Computed values

[r2SCAN] ScInO3 (R3c), at 12 GPa: volume = 11.5 Å³ per atom
[SevenNet-0+D3(BJ) (machine-learned potential)] scandium indium nitride ScInN2 (R-3m): volume = 11.8 Å³ per atom
[PBE] t-zirconium dioxide: volume = 11.6 Å³ per atom; vs measured: volume = 11.13 Å³/atom (diffraction)
[PW91] strontium lead hafnium oxide SrPbHf2O6 (P4/mmm): volume = 14.3 Å³ per atom
[PBEsol] wurtzite indium nitride, (10-10) biaxial strain, ε = +1%: volume = 15.7 Å³ per atom; vs measured: unstrained InN (P63mc): volume = 15.39 Å³/atom (diffraction)
[LDA] lead tin niobium oxide Pb2SnNbO6 (P4/mmm): volume = 13.0 Å³ per atom
[PET-MAD-S 1.6+D3(BJ) (machine-learned potential)] PAsO4 (Pnma), (100) biaxial strain, ε = -3%: volume = 12.1 Å³ per atom; vs measured: unstrained PAsO4 (Pnma): volume = 12.71 Å³/atom (diffraction)
[Stillinger-Weber (force field)] Cd4ZnSe4Te (R3m), uniaxial strain ε = +1% along [0001]: volume = 27.8 Å³ per atom
[PBE] Zr-Co-Al-Sn compound Zr2Co12AlSn11 (P-6m2): volume = 16.0 Å³ per atom
[PW91] Cd7S6Se (R3m), (0001) biaxial strain, ε = -1.5%: volume = 26.4 Å³ per atom
[PBE+D3(BJ)] Re3S4Cl (P-1), (001) biaxial strain, ε = -1.5%: volume = 19.8 Å³ per atom
[r2SCAN] Co2IrSi6 (P-3m1): volume = 13.4 Å³ per atom
[AM05] CuAu-ordered GaAlN2: volume = 10.9 Å³ per atom
[WC] LiNaO (P4/nmm), -0.8% biaxial strain in the (001) plane: volume = 10.2 Å³ per atom
[WC] cubic SrF2 (Fm-3m), -0.5% biaxial strain in the (110) plane: volume = 15.7 Å³ per atom; vs measured: unstrained SrF2 (Fm-3m): volume = 16.26 Å³/atom (diffraction)
[PBE] magnesium zinc sulfide MgZn3S4 (Pmm2), (001) biaxial strain, ε = +2%: volume = 21.2 Å³ per atom
[PBE] LiNbO3-type ZnTiO3 (R3c), +0.5% uniaxial strain along [1-100]: volume = 10.7 Å³ per atom
[LDA] ε-iron monosilicide, (111) biaxial strain, ε = -1%: volume = 10.4 Å³ per atom
[MACE-MPA-0 (machine-learned potential)] hafnium tungsten carbide HfWC2 (P4/mmm): volume = 11.3 Å³ per atom
[LDA] Ga3AsSb2 (I-4m2): volume = 25.8 Å³ per atom
[PBEsol] Al2AsSb (P-4m2): volume = 26.0 Å³ per atom
[PET-MAD-S 1.6 (machine-learned potential)] Sr2AuN (Cmcm): volume = 23.5 Å³ per atom; vs measured: volume = 23.61 Å³/atom (diffraction)
[PET-OMAD-S+D3(BJ) (machine-learned potential)] Sn4S3Se5 (Cm), -1.5% biaxial strain in the (010) plane: volume = 22.1 Å³ per atom
[r2SCAN] palladium tin germanide Pd2SnGe (Pmn21), uniaxial strain ε = -2% along [100]: volume = 17.7 Å³ per atom
[PBE] iron diantimonide (FeSb2) (Pnnm): volume = 20.6 Å³ per atom; vs measured: volume = 20.32 Å³/atom (diffraction)
[SCAN] lanthanum scandate (LaScO3) (P3m1): volume = 13.9 Å³ per atom; vs measured: LaScO3 (Pnma): volume = 13.31 Å³/atom (diffraction)
[PET-MAD-S 1.6 (machine-learned potential)] cubic STO (Pm-3m), (111) biaxial strain, ε = -4.5%: volume = 11.2 Å³ per atom; vs measured: unstrained SrTiO3 (Pm-3m): volume = 11.91 Å³/atom (diffraction)
[r2SCAN] W-Nb-Ir-Pt compound WNbIrPt (Pmm2): volume = 15.5 Å³ per atom
[PET-MAD-S 1.6 (machine-learned potential)] Zr3Ti3C2N4 (Cm), uniaxial strain ε = +1% along [010]: volume = 11.2 Å³ per atom
[LDA] RuCo3GeSi3 (R3): volume = 11.4 Å³ per atom
[PET-MAD-S 1.6 (machine-learned potential)] AgAsF4 (Cmmm): volume = 15.9 Å³ per atom
[PET-MAD-S 1.6 (machine-learned potential)] Ga4Al2P5As (Cm), (001) biaxial strain, ε = +2%: volume = 21.3 Å³ per atom